Al$_{3}$AgAs$_{2}$Te$_{2}$ (No. 115) (start: r²SCAN) was studied in GW (G₀W₀@r2SCAN), where its calculated band gap equals 1.9 eV.

Within HSE06, Ag$_{2}$KAsO$_{4}$ (No. 121) is found to have a calculated band gap of 1.8 eV.

Within HSE06, α-SnS (Pnma) is found to have a calculated band gap of 1.2 eV. In experiments on it, the band gap is 1.01 eV (powder, diffuse reflectance spectroscopy).

BeCdSi$_{2}$N$_{4}$ (No. 82) was studied in HSE06, where its calculated band gap equals 4.4 eV.

GaBiO$_{3}$ (No. 54) was studied in HSE06, where its calculated band gap equals 3.1 eV.

Within r2SCAN+U, strontium hexahydroxocuprate(II) (No. 14) is found to have a calculated band gap of 2.0 eV.

dilithium cyanamide (No. 139) was studied in HSE06, where its calculated band gap equals 4.9 eV.

Zr3WN6 (Cmc21) was studied in HSE06, where its calculated band gap equals 2.6 eV.

graţianite (MnBi$_{2}$S$_{4}$) was studied in HSE06, where its calculated band gap equals 1.8 eV.

Sr2TeBr2 (R-3m) was studied in HSE06, where its calculated band gap equals 3.6 eV.

Within HSE06, Ba2U2O7 (Imma) is found to have a calculated band gap of 3.5 eV.

Ba4SrHf5O15 (R-3m) was studied in HSE06, where its calculated band gap equals 5.2 eV.

Within r²SCAN, Co$_{3}$W$_{3}$N (No. 227) is found to have a calculated band gap of 0.0 eV.

Within r²SCAN, AgAl3As2Se2 (P-4m2) is found to have a calculated band gap of 1.7 eV.

SrAl4O7 (C2/c) was studied in DD-RSH-CAM with spin-orbit coupling, where its calculated band gap equals 8.1 eV. Measurements on SrAl4O7 (C2/c) find an optical gap of 5.11 eV (powder, doped with 15% Dy3+, combustion synthesis, UV absorption).

Within HSE06, Sn$_{2}$Al$_{2}$O$_{7}$ (No. 15) is found to have a calculated band gap of 4.0 eV.